TiCoPtAl (I4̄m2, tetragonal); GGA-PBEsol; energy of formation -0.79 eV per atom
MnAg₇ (I4/mmm, tetragonal); GGA-PBEsol; density of states within about 0.4 eV of the Fermi level 0.404 states/eV per atom; largest spin moment on one atom 4.039 μB
V2Cr2Al5 (Immm), +2% biaxial strain in the (001) plane, other dimensions held; GGA-PBEsol (remark: doubtful); shortest distance from V to its first shell of neighbours 2.397 Å
ZrIr₂Co (P4/mmm, tetragonal); HISS+SOC; bulk modulus 223 GPa
Nb₃Ru₂Mo₂ (R3̄m, rhombohedral); PET-OMAD-S (machine-learned potential); bulk modulus 227 GPa
In4SiS3 (Cmmm); v2-sregTM; density of states within about 0.4 eV of the Fermi level 0.297 states/eV per atom
CoCu (Amm2); PET-OMat-S (machine-learned potential); energy of formation 0.11 eV per atom
CoNiCu6 (P4/mmm); EAM (force field); bulk modulus 131 GPa
Ta₃Ru (P4/mmm, tetragonal), ε_biax = +0.75% in the (001) plane; r²SCAN; computed band gap 0.00 eV
Rb₂NaZnF₆ (Fm3̄m, cubic); WC (remark: doubtful: the average over energy may be far from the value at the Fermi level itself, and can even change the other way); density of states within about 0.2 eV of the Fermi level 0.984 states/eV per atom
WHfSSe₂Te (P3m1, trigonal); HSE (remark: doubtful: it includes the strain energy of another functional's geometry); energy of formation -0.85 eV per atom
GaAl₅P₄Sb₂ (Cm, monoclinic); r²SCAN; energy of formation -0.49 eV per atom
LuAgMo₂O₈ (P3̄m1, trigonal); r²SCAN+rVV10 (remark: doubtful); hole mass (harmonic mean over directions) 8.230 m_e
low-temperature monoclinic BaBiO₃ (P2₁/c, monoclinic), [010]–[100] shear strain: +3.6%; HSE; computed smallest direct gap 1.564 eV
YRuIr (Imma, orthorhombic), ε_biax = -2.4% in the (001) plane; GGA-PBEsol; energy relative to the unstrained cell 15.14 meV/atom; mean in-plane stress, positive in tension -5.851 GPa
RhCu₆Pt (P6̄m2, hexagonal); r²SCAN; density 11.44 g/cm³; mean distance to the nearest neighbour 2.564 Å; lattice constant a 5.202 Å; lattice constant c 4.206 Å; mean distance from the Cu site to its 12 nearest neighbours 2.590 Å
NaSr₄Ta₃O₁₂ (Im3̄m, cubic); HSE; volume 13.4 Å³ per atom
BiNiO₃ (R3c, rhombohedral); sX-LDA; computed band gap 0.00 eV [expt.: BiNiO3 (triclinic distorted perovskite, P-1): band gap = 1.1 eV (powder, soft X-ray emission and absorption)]
Pb3CdS4 (Pmn21); r²SCAN; mean electron mass 0.36 electron masses
Zr2Co2Ni (Immm), -0.8% biaxial strain in the (001) plane; GGA-PBEsol; volume 14.5 Å³ per atom
WMoIrRh (Pmmm, orthorhombic); rev-vdW-DF2; transverse speed of sound in a polycrystal 3.284 km/s; elastic Debye temperature 443.9 K
In₂AlSbAs₂ (P3̄m1, trigonal); r²SCAN; energy of formation -0.13 eV per atom
Cr5Ir (P4/mmm); OFR2 (remark: doubtful); net moment 0.35 μB per atom
PbNa2GeO4 (I222), on the lattice of PbAg2GeO4; SCAN0; computed smallest direct gap 5.075 eV